Relaxed structures from a DFT study of interstitial C in Sb2Se3 (Pnma)

They can include metastable forms and reference structures, such as a clean host or a free molecule. Learned potentials proposed many of the starting structures, and made any amorphous part.

A periodic cell (CSb24Se36, charge +1, atomic moments summing to 0.5 μB), relaxed in r2SCAN+rVV10 with forces of up to 0.19 eV/Å left:
61
Lattice="0 0 -11.609 0 -11.9659 0 -12.0115 0 0" pbc="T T T"
Sb -4.288 -8.962 -11.181
Se -10.586 -5.274 -11.162
Sb -4.27 -0.975 -11.184
Sb -4.275 -4.994 -11.135
C -11.77 -3.862 -10.962
Se -10.515 -8.987 -10.941
Se -10.476 -0.908 -10.938
Se -6.665 -8.987 -10.113
Se -6.658 -4.997 -10.082
Se -6.643 -1.007 -10.132
Sb -11.714 -10.944 -9.697
Sb -11.856 -7.091 -9.566
Se -3.465 -10.981 -9.371
Se -3.447 -2.991 -9.369
Se -3.491 -6.986 -9.347
Sb -11.906 -2.595 -9.27
Se -9.598 -7.021 -8.085
Se -9.616 -2.944 -8.063
Se -9.575 -10.982 -8.009
Sb -5.613 -10.955 -7.766
Sb -5.668 -6.956 -7.767
Sb -5.607 -2.966 -7.774
Se -0.694 -4.91 -7.401
Se -0.736 -9.029 -7.189
Se -0.737 -0.823 -6.945
Se -4.481 -8.949 -6.402
Se -4.483 -4.964 -6.414
Se -4.441 -0.966 -6.386
Sb -10.285 -9.002 -6.308
Sb -10.35 -5.01 -6.299
Sb -10.287 -0.974 -6.101
Sb -1.852 -7.018 -5.356
Sb -1.799 -2.893 -5.262
Se -7.552 -11.017 -5.19
Sb -1.795 -10.951 -5.16
Se -7.593 -7.036 -5.202
Se -7.574 -3.037 -5.215
Se -11.436 -6.996 -4.391
Se -11.394 -3.033 -4.272
Se -11.38 -10.947 -4.109
Sb -6.423 -5.035 -3.85
Sb -6.422 -9.013 -3.814
Sb -6.4 -1.05 -3.83
Se -2.544 -8.855 -3.451
Se -2.551 -4.973 -3.507
Se -2.489 -1.064 -3.337
Sb -0.265 -5.225 -2.287
Se -8.574 -5.012 -2.262
Se -8.592 -8.989 -2.241
Se -8.573 -1.027 -2.246
Sb -0.154 -0.881 -2
Sb -0.35 -8.918 -1.873
Se -5.39 -10.99 -1.501
Se -5.378 -6.993 -1.502
Se -5.406 -3.018 -1.516
Se -1.509 -10.949 -0.63
Se -1.577 -6.953 -0.597
Sb -7.746 -7.04 -0.455
Se -1.121 -3.302 -0.539
Sb -7.775 -11.02 -0.432
Sb -7.767 -3.04 -0.444

A periodic cell (CSb24Se36), relaxed in r2SCAN+rVV10:
61
Lattice="0 0 -11.609 0 -11.9659 0 -12.0115 0 0" pbc="T T T"
Sb -4.241 -8.957 -11.219
Sb -4.291 -5.021 -11.15
Sb -4.287 -1.011 -11.171
Se -10.718 -1.412 -11.11
Se -10.562 -9.022 -11.002
Se -10.449 -5.033 -10.904
Se -6.645 -9.004 -10.145
Se -6.662 -5.004 -10.107
Se -6.674 -1.011 -10.121
Sb -11.868 -7.047 -9.814
Sb -11.822 -11.002 -9.542
Se -3.472 -10.989 -9.387
Se -3.512 -6.99 -9.362
Sb -11.825 -3.133 -9.272
Se -3.527 -3.004 -9.311
Se -9.485 -11.104 -8.328
Se -9.564 -6.93 -8.242
Se -9.491 -3.042 -8.1
Sb -5.636 -10.954 -7.793
Sb -5.711 -6.98 -7.817
Sb -5.7 -2.959 -7.764
Se -0.645 -9.057 -7.551
Se -0.602 -1.034 -7.42
Se -0.663 -5.039 -7.28
Sb -10.261 -8.949 -6.471
Se -4.494 -8.947 -6.445
Se -4.537 -4.974 -6.429
Se -4.471 -0.97 -6.416
Sb -10.247 -5.114 -6.302
Sb -10.212 -0.973 -6.348
Sb -1.717 -10.899 -5.407
Sb -1.726 -3.061 -5.256
Se -7.589 -11.036 -5.222
Se -7.593 -7.05 -5.22
Sb -1.788 -6.908 -5.192
Se -7.579 -3.044 -5.192
Se -11.254 -10.851 -4.655
Se -11.281 -7.111 -4.502
Se -11.281 -2.914 -4.406
Sb -6.418 -9.036 -3.865
Sb -6.347 -5.039 -3.924
Sb -6.381 -1.048 -3.855
Se -2.463 -9.002 -3.556
Se -2.387 -4.991 -3.503
Se -2.337 -1.013 -3.494
Se -8.572 -9.006 -2.261
Se -8.554 -5.01 -2.28
Se -8.554 -1.019 -2.276
Sb -0.036 -0.611 -2.247
Sb -0.308 -8.959 -1.772
Sb -11.696 -4.392 -1.594
Se -5.366 -3.022 -1.559
Se -5.394 -10.992 -1.507
Se -5.365 -6.987 -1.513
C -11.911 -2.272 -0.854
Se -1.558 -10.996 -0.654
Se -1.509 -7.014 -0.625
Sb -7.76 -7.025 -0.461
Sb -7.741 -3.007 -0.494
Sb -7.763 -10.984 -0.437
Se -1.588 -3.111 -0.27

A periodic cell (CSb24Se36, charge +1, atomic moments summing to 0.7 μB), relaxed in r2SCAN+rVV10 with forces of up to 0.10 eV/Å left:
61
Lattice="0 0 -11.609 0 -11.9659 0 -12.0115 0 0" pbc="T T T"
Sb -4.235 -8.934 -11.222
Sb -4.312 -5.004 -11.177
Sb -4.277 -0.987 -11.171
Se -10.696 -1.432 -11.091
Se -10.542 -9.019 -10.977
Se -10.464 -5.077 -10.851
Se -6.635 -8.988 -10.146
Se -6.667 -4.995 -10.103
Se -6.658 -1 -10.122
Sb -11.912 -7.075 -9.825
Sb -11.84 -11.01 -9.542
Se -3.448 -10.977 -9.395
Se -3.51 -6.971 -9.378
Se -3.508 -2.988 -9.327
Sb -11.845 -3.143 -9.248
Se -9.502 -11.102 -8.302
Se -9.57 -6.967 -8.213
Se -9.494 -3.041 -8.106
Sb -5.614 -10.943 -7.792
Sb -5.696 -6.978 -7.816
Sb -5.684 -2.943 -7.772
Se -0.679 -9.092 -7.51
Se -0.612 -1.041 -7.416
Se -0.668 -5.052 -7.282
Sb -10.282 -8.945 -6.476
Se -4.475 -8.942 -6.439
Se -4.541 -4.964 -6.425
Sb -10.216 -1.006 -6.362
Se -4.476 -0.964 -6.395
Sb -10.254 -5.142 -6.302
Sb -1.751 -10.884 -5.367
Sb -1.774 -3.109 -5.267
Se -7.596 -11.004 -5.24
Se -7.594 -7.039 -5.227
Sb -1.81 -6.924 -5.178
Se -7.598 -3.037 -5.218
Se -11.283 -10.856 -4.557
Se -11.286 -7.101 -4.501
Se -11.326 -2.94 -4.379
Sb -6.413 -9.023 -3.862
Sb -6.362 -5.021 -3.941
Sb -6.425 -1.031 -3.875
Se -2.452 -8.991 -3.519
Se -2.399 -5.011 -3.484
Se -2.395 -1.066 -3.496
Sb -0.026 -0.737 -2.428
Se -8.568 -8.99 -2.263
Se -8.578 -4.994 -2.265
Se -8.593 -1.005 -2.256
Sb -0.237 -8.916 -1.793
Sb -11.653 -4.428 -1.581
Se -5.38 -2.999 -1.565
Se -5.393 -10.981 -1.531
Se -5.373 -6.971 -1.516
Se -1.399 -11.029 -0.754
C -11.813 -2.291 -0.849
Se -1.502 -7.019 -0.594
Sb -7.765 -7.015 -0.454
Sb -7.741 -2.995 -0.484
Sb -7.749 -10.959 -0.439
Se -1.543 -2.99 -0.31

A periodic cell (CSb24Se36, charge +1, atomic moments summing to 0.5 μB), relaxed in r2SCAN+rVV10 with forces of up to 0.30 eV/Å left:
61
Lattice="0 0 -11.609 0 -11.9659 0 -12.0115 0 0" pbc="T T T"
Sb -4.285 -9.06 -11.209
Sb -4.307 -4.942 -11.205
Se -10.561 -9.012 -11.049
Se -10.592 -5.068 -11.045
Se -10.49 -1.075 -11.029
Sb -4.23 -1.015 -11.024
C -1.559 -6.959 -10.595
Se -6.613 -8.976 -10.073
Se -6.628 -5.048 -10.063
Se -6.648 -1.029 -10.047
Sb -11.711 -11.001 -9.755
Sb -11.734 -3.061 -9.74
Sb -11.69 -7.015 -9.516
Se -3.15 -7.021 -9.533
Se -3.47 -10.975 -9.313
Se -3.474 -3.03 -9.299
Se -9.51 -11.004 -8.135
Se -9.52 -3.035 -8.129
Se -9.131 -7.004 -7.929
Sb -5.665 -10.946 -7.722
Sb -5.667 -3.008 -7.726
Se -0.588 -5.04 -7.352
Se -0.596 -9.013 -7.329
Sb -6.126 -6.979 -7.263
Se -0.654 -1.023 -7.282
Se -4.487 -8.934 -6.418
Se -4.506 -5.02 -6.408
Sb -10.237 -1.056 -6.379
Se -4.49 -0.986 -6.395
Sb -10.191 -9.003 -6.321
Sb -10.189 -5.058 -6.306
Sb -1.736 -11.011 -5.409
Sb -1.701 -7.007 -5.439
Sb -1.736 -2.981 -5.4
Se -7.543 -11.013 -5.133
Se -7.547 -3.058 -5.143
Se -7.511 -7.058 -4.934
Se -11.387 -10.984 -4.283
Se -11.345 -7.014 -4.347
Se -11.385 -3.025 -4.305
Sb -6.39 -1.054 -3.829
Sb -6.28 -9.132 -3.646
Se -2.497 -8.991 -3.602
Se -2.504 -5.018 -3.617
Sb -6.302 -4.936 -3.642
Se -2.502 -1.019 -3.596
Se -8.506 -9.022 -2.193
Se -8.526 -5.013 -2.186
Se -8.53 -1.034 -2.198
Sb -0.275 -9.099 -2.149
Sb -0.311 -4.896 -2.12
Sb -0.317 -1.013 -2.037
Se -5.411 -6.999 -1.452
Se -5.388 -3.012 -1.455
Se -5.383 -11.041 -1.442
Se -1.791 -6.993 -0.854
Se -1.519 -10.979 -0.688
Se -1.542 -2.987 -0.693
Sb -7.769 -11.022 -0.36
Sb -7.774 -3.027 -0.362
Sb -7.77 -7.027 -0.33

A periodic cell (CSb48Se72, charge -1, atomic moments summing to 0.6 μB), relaxed in r2SCAN+rVV10:
121
Lattice="0 11.9659 11.609 0 11.9659 -11.609 -12.0115 0 11.609" pbc="T T T"
Se -0.622 10.968 -7.274
Se -0.621 14.955 -7.278
Sb -1.713 12.963 -5.361
Sb -1.717 8.945 -5.348
Sb -6.397 10.941 -3.828
Se -2.488 10.925 -3.577
Se -2.488 15.007 -3.58
Se -2.52 6.985 -3.529
Se -4.957 12.961 -2.425
Se -8.448 11.08 -2.131
Sb -0.368 14.965 -1.957
Sb -0.353 2.992 -1.942
Sb -0.364 6.981 -1.941
Sb -0.363 10.957 -1.946
Sb -0.356 18.937 -1.942
Se -5.375 9.07 -1.455
Se -5.384 16.85 -1.479
Se -1.553 4.996 -0.593
Se -1.57 8.975 -0.613
C -5.533 12.967 -0.635
Se -1.585 12.966 -0.621
Se -1.566 16.958 -0.613
Se -1.544 20.937 -0.589
Sb -7.761 8.987 -0.435
Sb -7.681 12.951 -0.15
Sb -4.423 14.704 0.413
Sb -4.449 11.198 0.453
Sb -4.239 7.07 0.567
Sb -4.227 18.862 0.568
Se -10.491 10.941 0.669
Se -6.643 7.011 1.559
Se -6.722 10.931 1.714
Se -6.689 15.009 1.685
Sb -11.654 12.965 2.016
Se -3.49 5.01 2.306
Se -3.446 8.978 2.324
Se -3.431 16.968 2.326
Se -3.488 20.918 2.311
Se -3.504 12.962 2.357
Se -9.493 8.964 3.571
Se -9.477 12.962 3.574
Se -9.479 16.957 3.569
Sb -5.587 16.979 3.83
Sb -5.665 5.005 3.886
Sb -5.595 8.984 3.85
Sb -5.676 20.945 3.902
Sb -5.686 12.985 3.953
Se -0.635 7.014 4.321
Se -0.658 10.983 4.35
Se -0.664 14.949 4.35
Se -0.642 18.917 4.329
Se -4.476 2.984 5.221
Se -4.47 22.946 5.214
Se -4.484 6.954 5.28
Se -4.47 10.98 5.265
Se -4.466 14.992 5.258
Se -4.489 19 5.294
Sb -10.26 6.953 5.372
Sb -10.248 10.956 5.385
Sb -10.244 14.969 5.378
Sb -10.243 18.977 5.383
Sb -1.708 5.014 6.258
Sb -1.74 8.969 6.267
Sb -1.757 12.963 6.298
Sb -1.742 16.952 6.28
Se -7.573 0.971 6.407
Se -7.661 5.07 6.397
Se -7.685 20.818 6.376
Se -7.568 8.978 6.494
Se -7.54 12.961 6.491
Se -7.574 16.926 6.488
Se -11.366 4.98 7.319
Se -11.338 8.967 7.313
Se -11.356 12.966 7.321
Se -11.337 16.97 7.31
Sb -6.421 2.98 7.765
Sb -6.411 6.947 7.789
Sb -6.423 18.959 7.755
Sb -6.369 10.938 7.869
Sb -6.372 14.966 7.869
Se -2.511 6.98 8.077
Se -2.52 10.962 8.098
Se -2.524 14.967 8.103
Se -8.564 6.942 9.405
Se -8.552 10.983 9.415
Se -8.544 14.96 9.427
Se -8.559 18.98 9.416
Se -8.449 2.851 9.479
Sb -0.352 10.961 9.665
Se -5.384 8.961 10.136
Se -5.385 12.968 10.179
Se -5.378 16.973 10.154
Se -1.535 12.962 11.016
Sb -7.759 4.957 11.176
Sb -7.743 8.946 11.203
Sb -7.771 12.953 11.226
Sb -7.738 16.969 11.223
Sb -4.283 10.938 12.09
Sb -4.285 15.002 12.071
Se -10.494 3.006 12.272
Se -10.505 6.991 12.279
Se -10.522 10.977 12.255
Se -10.519 14.95 12.256
Se -10.503 18.931 12.282
Se -6.648 6.952 13.133
Se -6.663 10.952 13.15
Se -6.653 14.97 13.159
Sb -11.672 4.993 13.635
Sb -11.705 8.98 13.627
Sb -11.7 12.968 13.613
Sb -11.708 16.953 13.625
Sb -11.684 20.937 13.629
Se -3.473 12.963 13.874
Se -9.518 9.002 15.162
Se -9.527 12.965 15.168
Se -9.518 16.927 15.162
Sb -5.637 12.969 15.431
Sb -10.279 10.976 16.99
Sb -10.286 14.949 16.989
Se -11.364 8.98 18.919
Se -11.376 12.964 18.945

A periodic cell (CSb48Se72, charge +2), relaxed in r2SCAN+rVV10:
121
Lattice="0 11.9659 11.609 0 11.9659 -11.609 -12.0115 0 11.609" pbc="T T T"
Se -0.327 11.224 -7.813
Se -0.649 15.009 -7.219
Sb -1.793 8.986 -5.259
Sb -1.732 13.042 -5.297
Sb -6.39 10.946 -3.77
Se -2.499 7.103 -3.554
Se -2.507 10.993 -3.49
Se -2.474 14.901 -3.535
Sb -0.293 3.118 -2.185
Se -8.56 10.956 -2.177
Sb -0.307 7.079 -1.934
Sb -0.337 10.982 -1.921
Sb -0.279 14.91 -1.914
Sb -0.295 18.876 -1.95
Se -5.362 8.969 -1.454
Se -5.351 16.934 -1.521
Se -5.385 12.944 -1.44
Se -1.501 5.119 -0.693
Se -1.522 9.037 -0.553
Se -1.522 12.951 -0.583
Se -1.524 16.865 -0.636
Se -1.417 20.87 -0.601
Sb -7.727 8.932 -0.388
Sb -7.759 12.951 -0.385
Sb -4.23 6.958 0.486
Sb -4.271 10.953 0.474
Sb -4.27 14.945 0.482
Sb -4.239 18.954 0.452
Se -10.592 11.059 0.923
Se -6.618 6.95 1.531
Se -6.64 14.965 1.543
Sb -0.524 1.914 1.608
Se -6.64 10.957 1.55
Se -3.461 20.933 2.248
Se -3.429 4.963 2.261
Se -3.447 8.96 2.28
Se -3.445 12.961 2.273
Se -3.452 16.954 2.263
C -11.238 12.212 2.43
Se -9.623 12.932 3.348
Se -9.429 8.855 3.512
Se -9.469 17.041 3.578
Sb -5.598 4.957 3.822
Sb -5.613 8.957 3.847
Sb -5.61 12.966 3.832
Sb -5.625 16.962 3.814
Sb -5.628 20.936 3.833
Se -0.624 18.914 4.32
Se -0.639 7.022 4.409
Se -0.656 10.986 4.386
Se -0.658 14.954 4.404
Se -4.436 2.941 5.197
Se -4.438 6.95 5.206
Se -4.445 10.964 5.21
Se -4.458 14.972 5.199
Se -4.453 18.958 5.193
Se -4.457 22.921 5.212
Sb -10.217 6.991 5.312
Sb -10.122 10.935 5.312
Sb -10.285 14.94 5.405
Sb -10.218 18.942 5.384
Sb -1.716 16.938 6.184
Sb -1.712 5.033 6.259
Sb -1.738 8.956 6.295
Sb -1.765 12.947 6.31
Se -7.54 0.972 6.448
Se -7.512 4.941 6.43
Se -7.533 8.963 6.428
Se -7.568 12.947 6.389
Se -7.533 16.971 6.431
Se -7.54 20.933 6.455
Se -11.327 9.089 7.138
Se -11.287 12.908 7.207
Se -11.306 16.898 7.281
Se -11.402 5.02 7.376
Sb -6.358 2.969 7.832
Sb -6.351 6.941 7.802
Sb -6.375 10.96 7.772
Sb -6.388 14.955 7.777
Sb -6.347 18.944 7.808
Se -2.484 6.951 8.108
Se -2.549 14.996 8.073
Se -2.491 10.964 8.161
Se -8.525 6.959 9.349
Se -8.54 2.957 9.372
Se -8.535 10.967 9.357
Se -8.53 14.949 9.368
Se -8.506 18.94 9.385
Sb -0.232 10.874 9.52
Se -5.336 8.947 10.076
Se -5.335 12.964 10.11
Se -5.331 16.926 10.109
Se -1.463 12.946 10.89
Sb -7.726 4.987 11.138
Sb -7.7 8.982 11.159
Sb -7.716 12.941 11.168
Sb -7.71 16.93 11.174
Sb -4.25 10.95 12.026
Sb -4.259 14.934 12.037
Se -10.419 7.15 12.217
Se -10.456 14.915 12.246
Se -10.426 18.832 12.226
Se -10.442 3.184 12.258
Se -10.443 11.012 12.283
Se -6.626 6.973 13.089
Se -6.632 10.943 13.072
Se -6.623 14.937 13.105
Sb -11.577 5.196 13.558
Sb -11.66 9.067 13.626
Sb -11.666 12.966 13.61
Sb -11.651 16.908 13.609
Sb -11.682 20.794 13.585
Se -3.532 12.898 13.867
Se -9.482 9.016 15.205
Se -9.507 12.982 15.218
Se -9.473 16.89 15.174
Sb -5.685 12.94 15.524
Sb -10.264 10.965 17.002
Sb -10.244 14.963 17.009
Se -11.373 8.977 18.997
Se -11.397 12.975 19.01

A periodic cell (CSb48Se72, charge +4), relaxed in r2SCAN+rVV10:
121
Lattice="0 11.9659 11.609 0 11.9659 -11.609 -12.0115 0 11.609" pbc="T T T"
Se -0.651 11.023 -7.237
Se -0.663 14.943 -7.24
Sb -1.734 12.923 -5.398
Sb -1.77 8.998 -5.305
Sb -6.331 10.984 -3.896
Se -2.504 6.934 -3.556
Se -2.503 10.874 -3.548
Se -2.523 14.974 -3.499
Sb -0.236 19.181 -2.253
Se -8.461 11.039 -2.24
Sb -0.229 14.729 -2.247
Sb -0.319 3.026 -1.961
Sb -0.322 6.955 -1.962
Sb -0.29 10.843 -1.933
Se -5.379 8.973 -1.539
Se -5.385 16.955 -1.514
Se -5.301 12.996 -1.422
Se -1.47 12.855 -0.7
Se -1.469 21.057 -0.698
Se -1.531 4.993 -0.605
Se -1.545 8.889 -0.611
Se -1.679 16.941 -0.622
Sb -7.741 9.025 -0.435
Sb -7.744 12.986 -0.395
Sb -4.366 14.86 0.3
Sb -4.358 19.052 0.3
Sb -4.267 6.977 0.474
Sb -4.19 10.933 0.565
Se -10.463 11.034 0.589
C -1.559 16.955 1.192
Se -6.657 6.992 1.506
Se -6.617 10.956 1.506
Se -6.632 14.99 1.513
Sb -11.656 12.994 1.976
Se -3.467 12.947 2.233
Se -3.462 20.966 2.231
Se -3.452 4.996 2.263
Se -3.456 8.941 2.306
Se -2.915 16.982 2.358
Se -9.465 9.045 3.49
Se -9.465 12.994 3.531
Se -9.537 16.962 3.563
Sb -5.612 4.993 3.84
Sb -5.658 13.003 3.783
Sb -5.653 20.918 3.786
Sb -5.656 8.975 3.87
Se -0.51 15.063 4.1
Se -0.513 18.856 4.102
Sb -6.097 16.961 4.349
Se -0.666 7.006 4.372
Se -0.656 10.923 4.378
Se -4.45 15.048 5.061
Se -4.452 18.871 5.071
Se -4.448 3.001 5.214
Se -4.449 6.983 5.215
Se -4.47 10.989 5.174
Se -4.466 22.925 5.173
Sb -10.204 10.918 5.256
Sb -10.256 14.979 5.333
Sb -10.26 18.941 5.339
Sb -10.221 6.991 5.36
Sb -1.738 9.02 6.212
Sb -1.748 4.992 6.281
Sb -1.774 12.953 6.304
Sb -1.729 16.957 6.256
Se -7.545 1.019 6.393
Se -7.551 4.987 6.438
Se -7.545 8.961 6.397
Se -7.487 12.954 6.453
Se -7.487 20.954 6.453
Se -7.573 16.954 6.577
Se -11.304 4.993 7.201
Se -11.35 8.91 7.214
Se -11.371 16.955 7.349
Se -11.394 12.961 7.417
Sb -6.326 10.956 7.708
Sb -6.369 2.998 7.778
Sb -6.364 6.972 7.778
Sb -6.312 14.857 7.993
Sb -6.318 19.045 7.998
Se -2.533 6.969 8.111
Se -2.499 11.079 8.06
Se -2.503 15.017 8.056
Se -8.525 2.978 9.374
Se -8.518 6.999 9.379
Se -8.459 10.909 9.368
Se -8.527 14.955 9.396
Se -8.543 18.955 9.39
Sb -0.291 11.103 9.683
Se -5.376 12.981 10.074
Se -5.399 16.953 10.137
Se -5.3 8.949 10.183
Se -1.546 13.065 11
Sb -7.77 4.985 11.164
Sb -7.738 8.958 11.216
Sb -7.736 12.905 11.179
Sb -7.748 16.957 11.277
Sb -4.265 14.972 12.088
Se -10.471 3.03 12.247
Se -10.47 6.958 12.243
Se -10.462 10.916 12.196
Sb -4.193 11.013 12.17
Se -10.526 14.988 12.259
Se -10.529 18.929 12.259
Se -6.63 6.952 13.113
Se -6.619 10.99 13.121
Se -6.657 14.961 13.117
Sb -11.727 4.996 13.533
Sb -11.68 12.969 13.505
Sb -11.673 20.948 13.515
Sb -11.656 8.962 13.581
Sb -11.516 16.959 13.819
Se -3.454 13.005 13.915
Se -9.466 8.955 15.141
Se -9.471 12.904 15.097
Se -9.281 16.954 15.198
Sb -5.654 12.978 15.478
Sb -10.205 11.034 16.863
Sb -10.222 14.956 16.97
Se -11.355 13.036 18.828
Se -11.4 8.988 19.035

A periodic cell (CSb48Se72), relaxed in r2SCAN+rVV10:
121
Lattice="0 11.9659 11.609 0 11.9659 -11.609 -12.0115 0 11.609" pbc="T T T"
Se -0.573 10.973 -7.439
Se -0.635 14.966 -7.431
Sb -1.631 12.964 -5.559
Sb -1.725 8.929 -5.257
Sb -6.341 10.952 -3.848
Se -2.446 14.881 -3.592
Se -2.361 6.998 -3.51
Se -2.347 10.962 -3.491
Se -8.517 10.957 -2.279
Sb -0.066 11.352 -2.225
Sb -0.302 18.937 -2.023
Sb -0.33 14.985 -1.855
Sb -0.34 2.982 -1.848
Se -5.339 8.966 -1.498
Se -5.347 12.941 -1.495
Se -5.364 16.932 -1.517
Se -1.53 20.913 -0.701
Se -1.506 4.883 -0.575
Se -1.531 12.981 -0.639
Se -1.557 16.966 -0.643
Sb -7.739 8.967 -0.48
Sb -7.733 12.941 -0.454
Se -1.608 8.867 -0.239
Sb -4.258 14.953 0.428
Sb -4.259 18.942 0.439
Sb -4.292 6.954 0.479
Sb -4.281 10.969 0.474
Se -10.475 10.935 0.561
Se -6.667 6.977 1.512
Se -6.671 10.962 1.499
Se -6.645 14.942 1.478
Sb -11.673 12.902 1.969
Se -3.485 16.944 2.243
Se -3.461 20.933 2.224
Se -3.495 4.983 2.276
Se -3.547 8.975 2.326
Se -3.473 12.967 2.259
Se -9.41 12.985 3.389
Se -9.511 17.026 3.409
Se -9.455 8.948 3.463
Sb -5.685 4.964 3.822
Sb -5.726 8.987 3.844
Sb -5.651 12.974 3.832
Sb -5.673 16.953 3.797
Sb -5.617 20.94 3.817
Se -0.608 14.91 4.152
Se -0.645 6.924 4.335
Se -0.628 10.933 4.283
Se -0.627 18.964 4.31
Se -4.466 2.983 5.173
Se -4.525 6.975 5.192
Se -4.499 10.969 5.188
Sb -10.196 14.96 5.158
Se -4.482 14.961 5.181
Se -4.467 18.927 5.157
Se -4.424 22.925 5.181
Sb -10.237 7.015 5.316
Sb -10.208 11.01 5.257
Sb -10.241 18.819 5.348
Sb -1.753 4.9 6.316
Sb -1.743 8.924 6.271
Sb -1.761 17.08 6.349
Se -7.541 0.971 6.413
Se -7.556 4.951 6.424
Se -7.56 12.97 6.425
Sb -1.792 13.02 6.355
Se -7.537 16.964 6.414
Se -7.516 20.922 6.416
Se -7.572 8.98 6.453
Se -11.224 13.083 6.973
Se -11.298 4.937 7.187
Se -11.271 9.073 7.201
Se -11.33 16.893 7.234
Sb -6.366 6.968 7.745
Sb -6.356 2.967 7.788
Sb -6.369 10.971 7.801
Sb -6.374 14.957 7.766
Sb -6.306 18.94 7.769
Se -2.525 6.925 8.052
Se -2.527 10.982 8.051
Se -2.526 14.996 8.102
Se -8.528 2.966 9.342
Se -8.491 18.93 9.336
Se -8.538 6.964 9.367
Se -8.537 10.969 9.376
Se -8.529 14.958 9.371
Sb -0.321 10.946 9.602
Sb -11.744 7.602 10.089
Se -5.358 8.96 10.082
Se -5.385 12.968 10.117
Se -5.34 16.949 10.142
C -11.939 9.737 10.809
Se -1.55 12.89 10.978
Sb -7.741 4.948 11.161
Sb -7.729 8.977 11.161
Sb -7.751 12.984 11.191
Sb -7.743 16.948 11.172
Sb -4.263 10.975 12.032
Sb -4.224 14.981 12.051
Se -10.472 2.966 12.175
Se -10.725 10.581 12.154
Se -10.464 18.926 12.154
Se -10.525 14.962 12.273
Se -10.436 6.969 12.358
Se -6.635 6.966 13.099
Se -6.638 10.964 13.102
Se -6.631 14.948 13.109
Sb -11.807 4.901 13.391
Sb -11.628 20.915 13.542
Sb -11.658 16.992 13.605
Sb -11.755 13.046 13.758
Se -3.459 12.939 13.858
Sb -11.803 8.872 14.015
Se -9.469 12.831 15.035
Se -9.466 16.969 15.122
Se -9.469 8.958 15.186
Sb -5.626 12.948 15.425
Sb -10.242 11.006 16.954
Sb -10.304 15.045 16.981
Se -11.364 12.973 18.845
Se -11.38 8.952 18.918

A periodic cell (CSb48Se72, charge +1, atomic moments summing to 0.6 μB), relaxed in r2SCAN+rVV10:
121
Lattice="0 11.9659 11.609 0 11.9659 -11.609 -12.0115 0 11.609" pbc="T T T"
Se -0.564 10.898 -7.404
Se -0.634 14.685 -6.851
C -0.873 13.416 -5.459
Sb -1.662 8.975 -5.4
Sb -2.867 13.047 -4.803
Sb -6.366 10.957 -3.802
Se -2.489 6.997 -3.554
Se -2.5 10.876 -3.354
Se -2.668 15.127 -3.146
Se -8.531 10.971 -2.235
Sb -0.32 2.964 -1.969
Sb -0.311 6.976 -2.021
Sb -0.25 18.974 -1.857
Sb -0.257 10.964 -1.825
Sb -0.294 14.938 -1.825
Se -5.366 8.99 -1.484
Se -5.359 12.958 -1.471
Se -5.377 16.931 -1.494
Se -1.494 4.987 -0.627
Se -1.479 8.954 -0.596
Se -1.517 20.961 -0.561
Se -1.5 12.923 -0.507
Se -1.462 16.978 -0.533
Sb -7.741 8.973 -0.423
Sb -7.736 12.947 -0.415
Sb -4.249 6.995 0.443
Sb -4.253 10.972 0.471
Sb -4.266 14.954 0.46
Sb -4.253 18.933 0.461
Se -10.461 10.985 0.706
Se -6.631 7.006 1.492
Se -6.634 10.968 1.521
Se -6.64 14.953 1.515
Sb -11.634 12.952 2.009
Se -3.472 5.018 2.258
Se -3.457 8.979 2.27
Se -3.471 12.968 2.275
Se -3.465 16.942 2.272
Se -3.476 20.903 2.269
Se -9.41 8.906 3.557
Se -9.439 12.997 3.585
Se -9.58 16.87 3.615
Sb -5.653 5.058 3.802
Sb -5.633 12.967 3.847
Sb -5.659 20.889 3.819
Sb -5.612 8.995 3.864
Sb -5.623 16.942 3.85
Se -0.617 10.934 4.348
Se -0.617 14.939 4.346
Se -0.683 6.891 4.444
Se -0.62 18.942 4.362
Se -4.478 3.053 5.144
Se -4.446 6.991 5.22
Se -4.444 10.982 5.217
Se -4.448 14.953 5.211
Se -4.445 18.93 5.204
Se -4.48 22.877 5.156
Sb -10.224 10.912 5.323
Sb -10.224 6.947 5.405
Sb -10.051 14.928 5.466
Sb -10.295 18.886 5.461
Sb -1.728 8.968 6.313
Sb -1.722 12.961 6.284
Sb -1.729 16.929 6.284
Se -7.521 0.988 6.432
Se -7.521 4.989 6.447
Se -7.523 20.926 6.444
Sb -1.757 5.045 6.475
Se -7.522 8.978 6.459
Se -7.518 12.966 6.466
Se -7.507 16.945 6.46
Se -11.413 12.949 7.214
Se -11.35 4.967 7.331
Se -11.321 8.988 7.311
Se -11.352 16.917 7.45
Sb -6.371 2.987 7.825
Sb -6.35 6.969 7.821
Sb -6.354 10.957 7.838
Sb -6.334 14.954 7.831
Sb -6.334 18.95 7.823
Se -2.511 10.979 8.107
Se -2.512 14.946 8.094
Se -2.496 7.026 8.186
Se -8.531 2.975 9.375
Se -8.534 6.978 9.384
Se -8.525 10.97 9.398
Se -8.511 14.951 9.391
Se -8.514 18.944 9.375
Sb -0.349 10.965 9.675
Se -5.362 8.974 10.14
Se -5.349 16.953 10.134
Se -5.35 12.957 10.156
Se -1.518 12.965 11.03
Sb -7.747 4.975 11.188
Sb -7.736 8.958 11.196
Sb -7.729 12.966 11.206
Sb -7.736 16.971 11.194
Sb -4.25 10.962 12.086
Sb -4.253 14.966 12.081
Se -10.43 2.982 12.223
Se -10.474 6.907 12.318
Se -10.478 10.902 12.335
Se -10.461 14.921 12.276
Se -10.426 18.916 12.262
Se -6.642 6.952 13.106
Se -6.631 10.954 13.146
Se -6.63 14.965 13.143
Sb -11.689 4.925 13.506
Sb -11.609 16.962 13.606
Sb -11.677 8.925 13.7
Sb -11.654 12.94 13.687
Sb -11.665 20.973 13.731
Se -3.464 12.961 13.886
Se -9.501 8.889 15.235
Se -9.451 12.937 15.199
Se -9.453 16.931 15.204
Sb -5.651 12.962 15.424
Sb -10.244 10.931 17.027
Sb -10.239 14.921 17
Se -11.34 8.968 18.949
Se -11.344 12.94 18.936
